When VO(SeO3)·H2O (space group P-1) is calculated with r2SCAN+U+rVV10 (remark: without LO-TO splitting), the top optical phonon is 3681 cm⁻¹.

When Ba4Ir2O9 (space group P-3m1) is calculated with r2SCAN (remark: without LO-TO splitting), the top optical phonon is 755 cm⁻¹.

When Ho2O3 (holmium(III) oxide) (space group Ia-3) is calculated with r2SCAN (remark: without LO-TO splitting), the top optical phonon is 603 cm⁻¹. In the lab, it shows a highest zone-centre phonon of 590 cm⁻¹ (powder, Raman).

When NbSe3 (niobium triselenide) (space group P2_1/m) is calculated with r2SCAN+rVV10 (remark: without LO-TO splitting), the top optical phonon is 315 cm⁻¹.